Calculated properties

[r2SCAN meta-GGA] O14Sr9Tl10 (C2/m): E_form = -1.93 eV atom⁻¹
[r2SCAN+rVV10] BBa2Cl17Zr6 (I4/m): atomic volume = 24.8 Å³ per atom; vs experiment: volume = 25.01 Å³/atom (diffraction)
[r2SCAN meta-GGA] CuGa2Ir (Cmme), (111) facet: surface energy per unit area = 1.27 J/m^2
[r2SCAN meta-GGA] CNTa2 (I41/amd), (101) facet: work function = 3.23 eV
[PBE0] AlLi7Nb2O10 (P-1): computed minimum direct band gap = 6.34 eV, bandgap calculated with spin–orbit coupling (SOC) = 6.28 eV, ρ = 3.96 g/cm^3, formation energy ΔEcp relative to the most competing phases = 20 meV per atom
[r2SCAN meta-GGA] AsO4Ta (P21/c): atomic volume = 13.5 Å³ per atom
[r2SCAN meta-GGA] La2MnHfW6O24 (P1) (remark: the magnetic order is undecided): magnetization M = 0.15 μB per atom
[r2SCAN meta-GGA] AlBaO6PbSb (F-43m): optical dielectric constant calculated with r2SCAN = 4.76